DFT results

## C2HgN2Se2 in C2/m, at 0.5 GPa
HSE06+D3 results
volume: 21.9 Å3/atom

## Sn2ZrBaO7 in C2
DFT (r2SCAN) results
volume: 16.1 Å3/atom

## AlAu4Ca5 in P4/mmm
SevenNet-0 (machine-learned potential) results
volume: 24.8 Å3/atom

## Rh2CoFe5 in I4/mmm
DFT (r2SCAN) results
volume: 12.6 Å3/atom

## Cu5MnSb in P4/mmm
MACE-MPA-0 (machine-learned potential) results
volume: 15.0 Å3/atom

## wurtzite InAs in P6_3mc, -0.8% biaxial strain in the (10-10) plane
DFT (r2SCAN) results
volume: 28.2 Å3/atom
measured: unstrained InAs (F-43m): volume 27.79 Å³/atom (diffraction)

## full-Heusler Co2MnGe, -1% biaxial strain in the (111) plane
DFT-PBEsol results
volume: 11.1 Å3/atom

## YLuCd2P2O2 in P2/m
MACE-MPA-0+D3(BJ) (machine-learned potential) results
volume: 17.8 Å3/atom

## CsCl-type RuSi in Pm-3m
DFT-PBEsol results
volume: 12.4 Å3/atom

## InBiOS2 in P4/nmm
rev-vdW-DF2 results
volume: 20.0 Å3/atom

## Ca6SSe3Te2 in C2/m
DFT (r2SCAN) results
volume: 27.9 Å3/atom

## ramsdellite TiO2, -1% biaxial strain in the (100) plane
SevenNet-0 (machine-learned potential) results
volume: 11.7 Å3/atom
measured: unstrained TiO2 (Pnma): volume 11.43 Å³/atom (diffraction)